First-principles data

[DFT (PBE)] Ge5 Sb8 Si1 [Pm, monoclinic]: volume = 31.7 Å³ per atom
[DFT (PBEsol)] cubic perovskite strontium hafnate: shear modulus (Hill average) = 103.4 GPa, Young's modulus (Hill average) = 258.7 GPa, elastic constant C11 = 368.6 GPa, elastic constant C12 = 74.72 GPa, elastic constant C44 = 81.52 GPa [observed: SrHfO3 (orthorhombic perovskite, Pnma): shear modulus 87.9 GPa (ceramic, 298 K, 91% dense, ultrasonic pulse-echo); SrHfO3 (perovskite, Pnma): Young's modulus 220 GPa (polycrystal, 91% dense)]
[DFT (PBEsol)] Co2SiO4 [Fd-3m], spins ferromagnetic: volume = 9.4 Å³ per atom [observed: Co2SiO4 (Pnma): volume 10.57 Å³/atom (diffraction)]
[SCAN] Hf1 Se8 Ti2 Zr1 [Pm, monoclinic] (remark: doubtful: it includes the strain energy of another functional's geometry): formation energy = -1.25 eV per atom
[DFT (PBE)] indium monotelluride (InTe), 2D sheet, +1% biaxial strain in its plane: ionization potential = 5.38 eV
[DFT (PBE)] Al1 In1 N5 Sc3 [R3m, rhombohedral]: lattice constant a = 3.178 Å, lattice constant c = 38.51 Å, density = 5.127 g/cm³, mean distance to the nearest neighbour = 2.220 Å
[r2SCAN meta-GGA] titanium(IV) sulfide (TiS₂) [P3̄m1, trigonal], +0.5% biaxial strain in the (0001) plane: computed band gap = 0.00 eV [observed: unstrained TiS2 (CdI2 type, P-3m1): band gap 0.3 eV (single crystal)]
[DFT (PBEsol)] antifluorite potassium hexachlororhenate(IV): volume = 25.9 Å³ per atom [observed: volume 26.64 Å³/atom (diffraction)]
[DFT (PBE)] Ni3Sb [Pmmn], +1% uniaxial strain along [001]: longest distance from Ni to its first shell of neighbours = 2.705 Å, mean transverse strain = -0.345 %
[PBEsol+D3] Cd1 Hg1 S1 Te1 [R3m, rhombohedral], at 0.5 GPa: volume = 27.9 Å³ per atom
[MACE-MPA-0 (machine-learned potential)] cubic LAO, on the lattice of YAlO3: lowest optical phonon at the zone centre (negative if imaginary) = 176.5 cm⁻¹
[DFT-LDA] stannic oxide (SnO₂) [Fd3̄m, cubic]: volume = 28.3 Å³ per atom [observed: SnO2 (P42/mnm): volume 11.92 Å³/atom (diffraction)]
[DFT (PBE)] S4 Ta3 [C2/m, monoclinic], +2% uniaxial strain along [100]: volume = 17.7 Å³ per atom
[HSE06 hybrid DFT] SnHfS2Se2, sheet (remark: doubtful): ionization potential = 6.58 eV
[PET-OMAD-S (machine-learned potential)] Ga3 In2 P5 [R3m, rhombohedral], at 4 GPa: lowest optical phonon at the zone centre (negative if imaginary) = 37.71 cm⁻¹
[DFT (PBEsol)] Al1 In1 N4 Y2 [P3m1, trigonal], P3m1 order with 10% unlike pairs: formation energy = -1.06 eV per atom
[DFT-LDA] Re1 Se2 Te2 W1 [P3m1, trigonal]: density of states within about 0.2 eV of the Fermi level = 0.624 states/eV per atom
[r2SCAN meta-GGA] B1 In1 P2 [P6̄m2, hexagonal]: computed band gap = 0.00 eV
[DFT (PBEsol)] Hf2WGeO8 [P2]: volume = 13.7 Å³ per atom
[DFT (PBEsol)] Ag2Cd [I4/mmm], +1.5% biaxial strain in the (001) plane (remark: doubtful): energy relative to the unstrained cell = 2.410 meV/atom
[PET-MAD-S 1.6+D3(BJ) (machine-learned potential)] PbSnSb2 [R3m], at 3 GPa: volume = 36.2 Å³ per atom
[DFT (PBEsol)] Ge1 N8 Si3 Sn2 [Pm, monoclinic], -0.5% biaxial strain in the (001) plane: mean electron effective mass = 0.34 electron masses
[GFN1-xTB (tight binding)] As6 Ga5 In1 [P3m1, trigonal], -3% uniaxial strain along [0001], other dimensions held: lowest optical phonon at the zone centre (negative if imaginary) = 13.22 cm⁻¹
[r2SCAN+D3(BJ)] Al2 Ga1 N3 [P3m1, trigonal], +2% uniaxial strain along [0001] (remark: doubtful): hole mass (harmonic mean over directions) = 0.577 m_e
[DFT (PBE)] antiperovskite Cr3GaN [Pm-3m]: density of states within about 0.2 eV of the Fermi level = 0.972 states/eV per atom
[DFT (PBEsol)] VNbO4 [I-4m2], no spin (remark: doubtful): energy relative to the ferromagnetic start = 221.3 meV per V atom
[PET-MAD-S 1.6 (machine-learned potential)] Ga1 N2 Y1 [Cm, monoclinic]: formation energy = -1.10 eV per atom
[DFT (PBEsol)] Cu1 Ni1 Pd1 Sn1 [Pmm2, orthorhombic]: volume = 14.0 Å³ per atom
[PBE+D3(BJ)] diamond cubic tin, -1% biaxial strain in the (001) plane: volume = 35.5 Å³ per atom [observed: unstrained Sn (Fd-3m): volume 34.19 Å³/atom (diffraction)]
[r2SCAN meta-GGA] Si8 Ti3 Zr1 [Amm2, orthorhombic]: formation energy = -0.56 eV per atom
[SevenNet-l3i5 (machine-learned potential)] BaSrTi2O6 [Cm]: volume = 12.9 Å³ per atom
[r2SCAN meta-GGA] Hf4Ta2CN5 [P-3m1]: density of states within about 0.4 eV of the Fermi level = 0.217 states/eV per atom